DFT results

Compound  Space group  Case  Functional  Remark  Result  lab value
triclinic Re3S4Cl  P-1, No. 2  freestanding sheet, 1 layer thick  DFT-PBE  -  CBM depth below vacuum 5.14 eV  -
(110)-oriented orthorhombic LiFe2ZnAs2 surface  Pmma, No. 51  5.8 Å thick  PET-OMat-S (machine-learned potential)  -  specific surface energy 1.01 J m-2  -
rhombohedral Sn3Si7  R3m, No. 160  point defect Ga_{Sn} (site 2 of 3), on 1 of 12 sublattice sites  DFT-PBEsol  -  lattice constant a 4.046 Å; cell length c 50.13 Å; mean distance between the dopant and its 4 nearest neighbours 2.396 Å; relative change in volume per atom -1.348 %  -
tetragonal Zr3SnO8  I-42m, No. 121  -  DFT-PBE  -  density 6.168 g cm⁻³; avg. NN distance r_NN 2.050 Å; lattice constant a 5.128 Å; cell length c 10.66 Å; mean bond length at the Sn site for 4-fold coordination 1.998 Å; mean bond length at the Zr site for 4-fold coordination 2.103 Å  -
L12 MnPt3  Pm-3m  Cu substituting for Mn, 1 in 8  DFT-r2SCAN  doubtful: it includes the strain energy of another functional's geometry  energy of substitution 1.66 eV  -
TaNbSb2  Imm2  -  DFT-PBE  -  heat of formation -0.05 eV/atom  -
trigonal Ge3C  P-3m1, No. 164  point defect As_{Ge} (next to 4 Ge), on 1 of 24 sublattice sites  DFT-PBE  -  energy of substitution 0.36 eV  -
3R-tungsten disulfide  R3m, No. 160  freestanding sheet, 1 layer thick  HSE06@PBE  -  computed energy band gap 2.41 eV  WS2 (3-layer polytype, R3m): optical gap 1.7 eV (nanostructure, 2 layers, photoluminescence)